DFT results

When WO2 (P63/mmc) is calculated with PBE+D3(BJ), the volume is 11.6 Å³ per atom. Experiment gives WO2 (P21/c) a volume of 11.09 Å³/atom (diffraction). When WMoO4 (Cmmm) is calculated with PBEsol, the volume is 10.9 Å³ per atom. When wurtzite GaN is calculated with SevenNet-l3i5 (machine-learned potential), the volume is 11.7 Å³ per atom. Experimentally, GaN (P63mc) has a volume of 11.52 Å³/atom (diffraction). We ran PET-OMAD-S (machine-learned potential) on ZrSi2N4 (Imma) and found that its volume is 10.1 Å³ per atom. When antifluorite Na2Se is calculated with PBE, the volume is 26.6 Å³ per atom. Measurements on Na2Se (Fm-3m) find a volume of 26.31 Å³/atom (diffraction). We ran PBE on HfZrTaNb2N5 (Imm2) and found that its volume is 11.2 Å³ per atom. When PdPtSbBi (P3m1) is calculated with PBEsol, the volume is 21.4 Å³ per atom. When TaNSe (P21/c) is calculated with PBEsol, the volume is 14.4 Å³ per atom. When ordered Sn0.5Ge0.5Sb (R3m) is calculated with PBE, the volume is 33.6 Å³ per atom. We ran PBE+D3 on cubic InN and found that its volume is 16.2 Å³ per atom. Experimentally, InN (P63mc) has a volume of 15.39 Å³/atom (diffraction). We ran PBEsol on Ga2HfMoO8 (Cm) and found that its volume is 12.6 Å³ per atom. We ran PET-MAD-S 1.6 (machine-learned potential) on PtCuAl3 (P3m1) and found that its volume is 15.4 Å³ per atom. When cubic Rb2SnI6 is calculated with revTPSS, the volume is 45.0 Å³ per atom. Experimentally, it has a volume of 43.36 Å³/atom (diffraction). When 2H-SnS2 (P-3m1) is calculated with PBE+D3(BJ), the volume is 22.6 Å³ per atom. We ran PBE on Ti4Nb2C3N3 (Pm) and found that its volume is 10.4 Å³ per atom. When PdNiGeSi (P2_1/m) is calculated with PBE, the volume is 14.5 Å³ per atom. When HfGe2SiO8 (Pmmm) is calculated with MACE-MPA-0 (machine-learned potential), the volume is 10.1 Å³ per atom. We ran PBE on ZrPtSi2 (Pmn2_1) and found that its volume is 15.9 Å³ per atom. We ran r2SCAN on W7Ta (P-4m2) and found that its volume is 16.4 Å³ per atom. We ran Stillinger-Weber (force field) on ordered Cd0.75Hg0.25S (Pm) and found that its volume is 24.9 Å³ per atom. We ran MACE-MPA-0+D3(BJ) (machine-learned potential) on GaSe (P-6m2) and found that its volume is 24.6 Å³ per atom. When it is measured, the volume is 24.14 Å³/atom (diffraction). When Y4AgHg2In (R-3m) is calculated with PBEsol, the volume is 24.5 Å³ per atom. We ran MACE-MPA-0 (machine-learned potential) on Na4Mg2Se3S (Fmm2) and found that its volume is 28.1 Å³ per atom. When NbMo3Se8 (Pmm2) is calculated with LDA, the volume is 19.9 Å³ per atom. When La2Hf2O7 pyrochlore is calculated with PBE, the volume is 14.4 Å³ per atom. We ran MACE-MPA-0 (machine-learned potential) on In2AlAs3 (Cc) and found that its volume is 27.4 Å³ per atom. When ordered Zr0.5Ti0.5O2 (C2) is calculated with PBEsol, the volume is 12.8 Å³ per atom. We ran rev-vdW-DF2 on 2H-MoTe2 (P63/mmc) and found that its volume is 25.6 Å³ per atom. Measurements on MoTe2 (P63/mmc) find a volume of 24.96 Å³/atom (diffraction). When SnPb2Mg3Se6 (C2/m) is calculated with r2SCAN, the volume is 24.7 Å³ per atom. We ran r2SCAN on monoclinic NaOH and found that its volume is 10.3 Å³ per atom. When NaOH (P21/m) is measured, the volume is 10.98 Å³/atom (diffraction). When ordered Sc0.75Al0.25N (Pm-3m) is calculated with PET-MAD-S 1.6 (machine-learned potential), the volume is 10.7 Å³ per atom. When cubic Rb2GeF6 (Fm-3m) is calculated with PBE, the volume is 18.5 Å³ per atom. Experimentally, Rb2GeF6 (P63mc) has a volume of 16.35 Å³/atom (diffraction).